First-principles data

Compound; Space group; System; Theory; Remark; Highest optical phonon frequency at Γ [cm⁻¹]; observed
half-Heusler IrTiSb; F-43m, No. 216; -; PET-OMAD-S (machine-learned potential); without LO-TO splitting; 220; -
LaBaS2F; P4/nmm, No. 129; +1% equibiaxial strain in (100), other strain components zero; r²SCAN; without LO-TO splitting; 364; -
Al3Ta2Si; Fmmm, No. 69; -; HSE; without LO-TO splitting; 430; -
TiNb2Sb; Ama2; -; PET-OMat-S (machine-learned potential); without LO-TO splitting; 259; -
zincblende InN; -; -; vdW-DF3-opt1; without LO-TO splitting; 449; InN (F-43m): highest zone-centre phonon 457 cm⁻¹ (film, Raman scattering)
MoCr2Nb2Ta; Cmmm, No. 65; -; CHGNet 0.3.0 (machine-learned potential); without LO-TO splitting; 254; -
GaTi2B6; R-3m, No. 166; -; HSE; without LO-TO splitting; 967; -
PtSnTiSe6; P3m1, No. 156; -; r2SCAN+D3(BJ); without LO-TO splitting; 279; -
Rh2Sc3; P-3m1, No. 164; -; GGA-PBEsol; without LO-TO splitting; 237; -
Bi2BeCs4; R-3m, No. 166; -; r²SCAN; without LO-TO splitting; 653; -
A15 PbV3; Pm-3n, No. 223; -; HSE; without LO-TO splitting; 257; -
Zn2Ba2AsSbF2; P4mm, No. 99; -; DFT-LDA; without LO-TO splitting; 276; -
ordered BeS0.2Te0.8; R3m, No. 160; -; GGA-PBEsol; without LO-TO splitting; 592; -
Lu2CCl2; R-3m, No. 166; pressure: 3 GPa; SevenNet-l3i5+D3(BJ) (machine-learned potential); without LO-TO splitting; 463; -
Ba10LaMg; I4/mmm; -; r²SCAN; without LO-TO splitting; 113; -
delafossite CuYO2; R-3m, No. 166; -; r²SCAN; without LO-TO splitting; 678; -
Al4AuCaGe2; R-3m, No. 166; -; r²SCAN; without LO-TO splitting; 318; -
AlCuNi; Cmcm, No. 63; +2.4% equibiaxial strain in (010), other strain components zero; r²SCAN; without LO-TO splitting; 328; -
PbCoFeMo; F-43m, No. 216; lattice fixed to that of CrFeCoPb; HSE; "doubtful; without LO-TO splitting"; 135; -
SrMgInZn; R3m; -; MACE-MPA-0 (machine-learned potential); without LO-TO splitting; 226; -
3R-GaCuO2; -; ε = +1.6% along [0001], all other strain components zero; DFT-LDA; without LO-TO splitting; 700; unstrained GaCuO2 (rhombohedral delafossite, R-3m): highest zone-centre phonon 729 cm⁻¹ (Raman spectroscopy)
ordered Ba0.5Ca0.5S; R-3m, No. 166; +1.6% equibiaxial strain in (0001), other strain components zero; HSE; without LO-TO splitting; 239; -
ordered Mg0.4Cd0.6S; R3m, No. 160; +1.5% equibiaxial strain in (0001), other strain components zero; GGA-PBEsol; without LO-TO splitting; 371; -
Sn3S2Se4; P-3m1, No. 164; ε_biax = +4.5% in the (0001) plane; r2SCAN+D3(BJ); without LO-TO splitting; 295; -